Crystal  Symmetry  System  expt.  Functional  Remark  Result
tetragonal zircon BiVO4  I41/amd  -  highest zone-centre phonon = 858 cm⁻¹ (Raman)  PBE0  without LO-TO splitting  highest zone-center phonon 907 cm-1
trigonal Co6N  P-31m, #162  -  -  GGA-PBEsol  -  density of states within about 0.2 eV of the Fermi level 1.189 states/eV per atom; spin polarisation near the Fermi level -48.91 %; shear modulus (Hill average) 99.19 GPa; Young's modulus (Hill average) 261.1 GPa; elastic constant C11 379.9 GPa; elastic constant C12 154.1 GPa
tetragonal Ni6SiGa  P4/mmm, #123  -  -  HSE06 hybrid DFT  -  calculated band gap 0.00 eV
tetragonal SnGaNaS4  I-4, #82  -  SnGaNaS4 (cubic): density = 3.069 g/cm³ (X-ray density)  r2SCAN meta-GGA  -  density 3.093 g/cm³; mean distance to the nearest neighbour 2.372 Å; lattice constant a 6.313 Å; lattice constant c 9.152 Å; mean distance from the Na site to its 4 nearest neighbours 2.786 Å
In3Al2As5  R3m  +3% uniaxial strain along [0001]  -  GW (G₀W₀@r2SCAN)  -  calculated smallest direct gap 0.816 eV
monoclinic Zn2Hg3STe4  Cm, #8  -  -  GGA-PBEsol  -  formation energy -0.26 eV/atom
hexagonal Mo2ScB6  P6/mmm, #191  -  -  HSE06 hybrid DFT  -  calculated band gap 0.00 eV
trigonal Au3Ca2  P-3m1, #164  -  -  r2SCAN meta-GGA  -  density 8.798 g/cm³; mean distance to the nearest neighbour 2.922 Å; lattice constant a 4.909 Å; lattice constant c 6.070 Å; mean distance from the Au site to its first shell of neighbours 3.145 Å
monoclinic CuCl3  C2/m, #12  -  -  rVV10  -  magnetic moment 0.00 μB/atom
rhombohedral ZnCdSSe  R3m, #160  -  Cd0.5Zn0.5S0.5Se0.5 (wurtzite, P63mc): band gap = 2.43 eV (film, 300 K, optical transmission)  HSE06 hybrid DFT  -  calculated band gap 2.20 eV
monoclinic AgNaY2S4  Pm, #6  -  -  GGA-PBEsol  doubtful: the cell and its end members may not have kept one structure  energy of mixing from YAgS2 and YNaS2 in the P2/m structure 10.95 meV/atom
tetragonal Au3RhHf2  P4mm, #99  -  -  r2SCAN meta-GGA  without LO-TO splitting  highest zone-center phonon 168 cm-1
Ca2CoO3  Immm  -  -  r2SCAN meta-GGA  -  magnetic moment 0.17 μB/atom
monoclinic Al3GaPAs3  Cm, #8  -  -  rSCAN  -  calculated smallest direct gap 2.033 eV
monoclinic PtBr3I  C2/m, #12  -  -  HSE06+D3(BJ)  -  electron effective mass 0.36 m_e
orthorhombic CdPb3Te4  Cmmm, #65  -  -  GFN1-xTB (tight binding)  -  bulk modulus 78 GPa
HgZnS2  I-42d  at 4.5 GPa  -  GAM  -  calculated band gap 1.12 eV
orthorhombic NbB4  Immm, #71  -  -  HSE06 hybrid DFT  -  volume 9.0 Å³/atom
orthorhombic Sn2CaSe3  Immm, #71  -  -  PET-OMat-S+D3(BJ) (machine-learned potential)  -  lowest optical phonon at the zone centre (negative if imaginary) 48.06 cm⁻¹
tetragonal barium triselenide (BaSe3)  P-421m, #113  -  band gap = 1.6 eV (powder, optical absorption edge)  sX-LDA  -  calculated band gap 1.54 eV
orthorhombic Mo3V2Zr  Cmmm, #65  in the unit cell of TiV2Mo3  -  r2SCAN meta-GGA  -  electron-phonon coupling constant λ 0.602; electrons' mean free path at 300 K 5.446 nm
W2VMoC4  R3m  -  -  GGA-PBEsol  without LO-TO splitting  highest zone-center phonon 709 cm-1
rhombohedral In2Sc2O  R-3m, #166  -  -  GGA-PBEsol  -  lowest optical phonon at the zone centre (negative if imaginary) 51.73 cm⁻¹; resistivity from phonons at 300 K (in the basal plane) 12.98 μΩ cm; resistivity from phonons at 300 K (along c) 47.85 μΩ cm; electron-phonon coupling constant λ 0.389; electrons' mean free path at 300 K 8.678 nm
monoclinic HgZn2Ge3As6  C2, #5  -  -  SevenNet-0 (machine-learned potential)  -  lowest optical phonon at the zone centre (negative if imaginary) 42.00 cm⁻¹
tetragonal SnLaO  P4/nmm, #129  -  -  GGA-PBEsol  doubtful  resistivity at 300 K 36.9 μΩ cm
trigonal Mo7NbC4  P3m1, #156  -  -  PET-MAD-S 1.6 (machine-learned potential)  -  bulk modulus 253 GPa
tetragonal Ru2LiB2  P4/mbm, #127  -  -  GGA-PBEsol  -  lowest optical phonon at the zone centre (negative if imaginary) 137.6 cm⁻¹; resistivity from phonons at 300 K (in the basal plane) 35.42 μΩ cm; resistivity from phonons at 300 K (along c) 44.84 μΩ cm; electron-phonon coupling constant λ 0.484; electrons' mean free path at 300 K 4.603 nm
tetragonal ordered Cd0.25Hg0.75Te  I-42m, #121  +4.5% shear, axes [001] and [110]  -  HSE06 hybrid DFT  -  calculated smallest direct gap 0.241 eV
tetragonal ordered ZnS0.5Te0.5  P-4m2, #115  +0.8% uniaxial strain parallel to [001]  -  r2SCAN meta-GGA  -  mean transverse strain -0.280 %
calcium acetylide-III  C2/m, #12  -  CaC2 (I4/mmm): highest zone-centre phonon = 1860 cm⁻¹ (powder)  r2SCAN meta-GGA  without LO-TO splitting  highest zone-center phonon 1931 cm-1
tetragonal Tl2SBr2Cl4  I4/mmm, #139  -  -  DFT-LDA  -  bulk modulus 29 GPa
trigonal CuTiB  P-3m1, #164  -  -  GGA-PBEsol  -  lowest optical phonon at the zone centre (negative if imaginary) 97.13 cm⁻¹